- Cl1 Cr1 S1 in Pmmn, ultrathin sheet, 2-layer slab: HLE17 total magnetic moment per atom 1.00 μB per atom
- O8 Ti3 V1 in Immm: rMS-RPBEl total magnetic moment per atom 0.08 μB per atom
- Cl6 In1 K1 Ti1 Tl1 in R3: LDA total magnetic moment per atom 0.10 μB per atom
- PuOs2Si2 in I4/mmm, (100) surface, 4.1 Å film: PBEsol (remark: doubtful) total magnetic moment per atom 0.80 μB per atom
- Ir1 Mn1 Mo1 Si1 in F-43m, (110) facet, slab thickness = 6.3 Å: PBEsol (remark: doubtful) total magnetic moment per atom 0.62 μB per atom
- EuPtGe3 in I4mm: TASK total magnetic moment per atom 1.35 μB per atom [experiment: saturation moment per atom = 1.3 μB (BaNiSn3-type tetragonal, single crystal, in a saturating field, 1.85 K, magnetisation)]
- MnRhPtAl in F-43m, (110) surface, 4.3 Å film: PBEsol total magnetic moment per atom 1.12 μB per atom
- Fe5 Ir1 in P4/mmm, (110) facet, slab thickness = 7.9 Å: HISS total magnetic moment per atom 2.71 μB per atom
- Co2 Fe3 Mn2 in C2/m, (110) facet, slab thickness = 3.8 Å: HSE06 total magnetic moment per atom 3.19 μB per atom
- Sr2CeIrO6 in P21/c, (010) surface, 5.8 Å film: HISS total magnetic moment per atom 0.10 μB per atom
- Ca2 I6 Mn1 in R-3, ultrathin sheet, 1L nanosheet: r2SCAN+rVV10 total magnetic moment per atom 0.56 μB per atom
- Co3 Ti1 in P63/mmc, (0001) facet, slab thickness = 18.5 Å: r2SCAN (remark: doubtful) total magnetic moment per atom 0.74 μB per atom
- Co4 W1 in I4/m: r2SCAN total magnetic moment per atom 1.03 μB per atom
- MoRu2, (0001) film, about 13 Å thick, with Fe for the outermost Ru: LDA total magnetic moment per atom 0.72 μB per atom
- NbCo6Al5 in Cmmm, (010) surface, 12.2 Å film: r2SCAN total magnetic moment per atom 0.23 μB per atom
- Cu1 Ni1 Pd1 in I4mm: HSE06 (remark: doubtful: the cells may be in different spin or electronic states, so their differences needn't come from the stated change) total magnetic moment per atom 0.45 μB per atom
- Co2 Ge2 Ni1 Pd1 in P3m1, (11-20) facet, slab thickness = 4.0 Å: PBEsol+SOC total magnetic moment per atom 0.52 μB per atom
- Mn2Cu2N in P4/mmm: PBEsol total magnetic moment per atom 1.23 μB per atom
- Fe2 La1 Si1 in R3m, (11-20) facet, slab thickness = 7.8 Å: HSE12s total magnetic moment per atom 1.29 μB per atom
- Cu3 Ni1 O14 V4 in P1: HSEsol total magnetic moment per atom 0.23 μB per atom
- Fe4 Pd5 in I4/mmm, (100) facet, slab thickness = 8.0 Å: HSE12 total magnetic moment per atom 1.72 μB per atom
- Ir1 O6 Pt1 Sn1 in Cm: HSE06+D3(BJ) (remark: doubtful: a missing or small moment may come from starting with too little spin, or none) total magnetic moment per atom 0.00 μB per atom
- Co1 Rh1 Ru1 in I4mm: HISS (remark: doubtful: the cells may be in different spin or electronic states, so their differences needn't come from the stated change) total magnetic moment per atom 1.16 μB per atom
- Cr1 Ga1 S3 in Cmc21: r2SCAN+rVV10 total magnetic moment per atom 0.60 μB per atom
- Al3 Ni1 Ti2, slab model of the (10-10) surface, slab thickness of about 9 Å, indexed in the ordered cell, Al atoms nearest the surface replaced with Pt: r2SCAN (remark: doubtful) total magnetic moment per atom 0.34 μB per atom
- Ga1 Ni1 Pt1 Rh1 in F-43m: N12 total magnetic moment per atom 0.21 μB per atom
- Ga2 V1 Zn1, slab model of the (100) surface, thickness ~9 Å, Nb replacing the outermost V atoms: r2SCAN total magnetic moment per atom 0.26 μB per atom
- PdNi4 in C2/m, (001) surface, 10.6 Å film: PBEsol total magnetic moment per atom 0.61 μB per atom
- Co1 Ir2 Sc3 in P-3m1, (10-10) facet, slab thickness = 11.6 Å: HISS total magnetic moment per atom 0.22 μB per atom
- MnPd4Zn3 in Pmmm: r2SCAN total magnetic moment per atom 0.59 μB per atom
- Cu2 Gd1 Ge2 in I4/mmm: r2SCAN total magnetic moment per atom 1.41 μB per atom
- Co1 Rh4 in I4/m, (110) facet, slab thickness = 12.5 Å: r2SCAN+rVV10 total magnetic moment per atom 0.92 μB per atom